First-principles data

DFT-LDA gives Ca2Nb2O7 (space group Cmc21) (on the lattice of Sr2Nb2O7) a calculated band gap of 2.82 eV. When unstrained Ca2Nb2O7 (phase not stated) is measured, the band gap is 4.3 eV (powder). HSE06 hybrid DFT predicts that ZnPbCs2F6 (space group Fm-3m, No. 225) has a calculated band gap of 5.77 eV. mBJ gives BiPbO2F (space group P2_1/m, No. 11) (under uniaxial strain of -1.5% in the [001] direction) a calculated band gap of 3.32 eV. r2SCAN+D4 predicts that antifluorite Li2O (under uniaxial strain of +3% in the [001] direction) has a calculated band gap of 5.66 eV. In experiments on unstrained Li2O (Fm-3m), the optical gap is 6.6 eV (optical absorption). DD-RSH-CAM gives ordered CuIn0.5Ga0.5S2 (space group I-4, No. 82) (under uniaxial strain of -1.5% in the [110] direction) a calculated band gap of 2.22 eV. HSE06 hybrid DFT predicts that Ga3CuP2Se2 (space group P-4m2, No. 115) has a calculated band gap of 1.59 eV. DFT (PBEsol) predicts that SnHf2C (space group R3m, No. 160) has a calculated band gap of 0.00 eV. DSH gives RbCsS (space group R-3m, No. 166) a calculated band gap of 4.28 eV. DFT-LDA predicts that Sr4PBiO (space group I4mm, No. 107) has a calculated band gap of 1.03 eV. WC gives NbLuO4 (space group P2/c, No. 13) a calculated band gap of 3.36 eV. r2SCAN+rVV10 predicts that Rh2Ni2Mg3In (space group Fmmm) (+1.5% biaxial strain in the (100) plane) has a calculated band gap of 0.00 eV. optB88-vdW gives Ag (under biaxial strain of -1.5% in the (111) plane) a calculated band gap of 0.00 eV. In the lab, unstrained Ag (Fm-3m) shows a band gap of 0 eV (a metal, no gap).